Simulation summary

With TPSSh, we obtain for GeSi₂ in I4₁/amd, no. 141 (P = 0.5 GPa) a calculated smallest direct gap of 1.013 eV.
Calculations on ZrCoAs in F-43m with DFT-HSE06 yield a calculated smallest direct gap of 2.735 eV and a hole eff. mass (directional harmonic avg.) of 1.072 m_e.
Calculations on LiNiH3 in Pm-3m with DFT-PBEsol yield a near-Fermi-level density of states (DOS, window half-width ≈ 0.2 eV) of 0.139 states/eV per atom, a G_VRH of 61.12 GPa, a Young's modulus (Voigt–Reuss–Hill average) of 152.1 GPa, a second-order elastic constant C11 of 215.3 GPa, a second-order elastic constant C12 of 41.10 GPa and a second-order elastic constant C44 of 48.06 GPa.
With DFT-HSE06, we obtain for Sc₂Te₂Se in Cc, no. 9 ([010], [001] shear strain component = +3%) a calculated smallest direct gap of 1.340 eV, an energy relative to the unstrained structure of 2.874 meV per atom and a shear stress of 1.086 GPa.
Calculations on SrPb₂Bi in P4/mmm, no. 123 ((110) in-plane biaxial strain of -0.8%) with DFT-HSE06 yield a softest optical mode frequency at q = 0 (negative if unstable) of 11.40 cm^-1.
Calculations on HfZrTiS₆ in P312, no. 149 (constrained to the HfZrTiSe₆ lattice) with r²SCAN+D3(BJ) yield a mean nearest-neighbor separation of 2.499 Å and a mean S-site bond distance (CN = 3) of 2.542 Å.
Calculations on CsNbF6 in R-3m with DFT-r2SCAN yield a calculated bandgap energy of 6.14 eV.
Calculations on BeZnCdS2Se in P21 with DFT-r2SCAN yield a static dielectric constant κ of 9.2.
With PET-OMat-S (machine-learned potential), we obtain for ordered YSc₀.₅In₀.₅N₂ in Cmmm, no. 65 a volume of 13.6 Å3/atom.
With TPSS, we obtain for ZnPb₃Te₄ in P4̄3m, no. 215 a formation energy of -0.18 eV atom⁻¹.
With HSE06+D3(BJ), we obtain for Hf₂SnS₃Se₃ in P3m1, no. 156 (remark: doubtful: it includes the strain energy of another functional's geometry) a formation energy of -1.27 eV atom⁻¹.
With DFT-PBEsol, we obtain for ZrSi2 in Cmcm (at 12 GPa) a softest optical mode frequency at q = 0 (negative if unstable) of 179.2 cm^-1.
Calculations on KYO₂ in P6₃/mmc, no. 194 with DFT-PBEsol yield a calculated bandgap energy of 4.10 eV.
With Stillinger-Weber (force field), we obtain for ordered Cd₀.₈Zn₀.₂S₀.₈Te₀.₂ in I4̄m2, no. 119 a G_VRH of 30.24 GPa, a Young's modulus (Voigt–Reuss–Hill average) of 78.17 GPa, a second-order elastic constant C11 of 113.7 GPa, a second-order elastic constant C12 of 34.26 GPa, a second-order elastic constant C13 of 44.32 GPa and a second-order elastic constant C33 of 92.72 GPa.
With DFT-r2SCAN, we obtain for Cs₃La₃TeS₅ in Cm, no. 8 a ⟨ε∞⟩ of 4.610 and a mean long-wavelength refractive index of 2.147.
With DFT-r2SCAN, we obtain for Nb₂Ni in Fmmm, no. 69 a near-Fermi-level density of states (DOS, window half-width ≈ 0.2 eV) of 0.790 states/eV per atom and a Fermi velocity averaged over the Fermi surface of 4.671 10⁵ m/s.
With WC, we obtain for GaPbO₃ in P3̄1m, no. 162 (constrained to the AlPbO₃ lattice) a calculated bandgap energy of 0.23 eV.
With DFT-PBEsol, we obtain for Ge₂BiInSe₅ in Cm, no. 8 (remark: without LO-TO splitting) a maximum zone-center phonon frequency (no LO-TO splitting) of 189 cm^-1.
With DFT-r2SCAN, we obtain for CuBS2 in I-42d (-0.5% uniaxial strain along [110]) a softest optical mode frequency at q = 0 (negative if unstable) of 104.2 cm^-1, a ⟨ε∞⟩ of 7.796 and a mean long-wavelength refractive index of 2.792.
Calculations on CsRbSe in P4/nmm, no. 129 (constrained to the CsKSe lattice) with MS-B86bl yield a calculated bandgap energy of 2.54 eV.
With r²SCANh, we obtain for AuCu₂PSe₄ in I4̄2m, no. 121 a calculated bandgap energy of 0.77 eV.
Calculations on chalcopyrite zinc tin nitride in I4̄2d, no. 122 with DFT-PBEsol yield a softest optical mode frequency at q = 0 (negative if unstable) of 136.6 cm^-1.
Calculations on In₄As₂NP in Cm, no. 8 (P = 0.5 GPa) with DFT-r2SCAN yield a d_max from In to its first coordination shell of 2.563 Å and a ΔV/V of -0.716 %.
Calculations on MnGa₄ in Pnnm, no. 58 with DFT-PBEsol (remark: not the ground state) yield a volumetric mass density of 6.483 g/cm^3, a mean nearest-neighbor separation of 2.494 Å, a lattice parameter a of 5.773 Å, a lattice parameter b of 7.057 Å, a c-axis lattice parameter of 4.198 Å and a first-shell ⟨d⟩ at the Ga site of 2.579 Å.
With DFT-PBEsol, we obtain for ordered ZnS₀.₂₅Te₀.₇₅ in Cm, no. 8 a formation energy of -0.47 eV atom⁻¹.
With SevenNet-l3i5 (machine-learned potential), we obtain for InAl₅As₃Sb₃ in P3m1, no. 156 a volume of 28.0 Å3/atom.
Calculations on 8H-silicon carbide (P = 2.5 GPa) with DFT-r2SCAN (remark: without LO-TO splitting) yield a maximum zone-center phonon frequency (no LO-TO splitting) of 975 cm^-1. Experimentally, SiC (3C (zinc blende), F-43m) at ambient pressure has a highest zone-centre phonon of 797.5 cm⁻¹ (292 K, FTIR reflectance).
With PBEsol+D3(BJ), we obtain for RbAu2PSe4 in I222 (at 1.5 GPa) a calculated smallest direct gap of 1.021 eV.
With DFT-r2SCAN, we obtain for Ta₃Al in Cmcm, no. 63 a lattice parameter a of 6.216 Å, a lattice parameter b of 9.561 Å, a c-axis lattice parameter of 4.668 Å, a volumetric mass density of 13.64 g/cm^3 and a mean nearest-neighbor separation of 2.782 Å.
With DFT-PBEsol, we obtain for CuNbF₆ in Fm3̄m, no. 225 a G_VRH of 7.71 GPa, a Young's modulus (Voigt–Reuss–Hill average) of 22.04 GPa, a second-order elastic constant C11 of 68.65 GPa, a second-order elastic constant C12 of 44.30 GPa and a second-order elastic constant C44 of 5.63 GPa.
Calculations on NiCr₂SnO₆ in R3, no. 146 with r²SCAN+rVV10 yield a volume of 10.3 Å3/atom.
With PET-MAD-S 1.6+D3(BJ) (machine-learned potential), we obtain for Cs₂NaGaH₆ in Fm3̄m, no. 225 a formation energy of -0.21 eV atom⁻¹.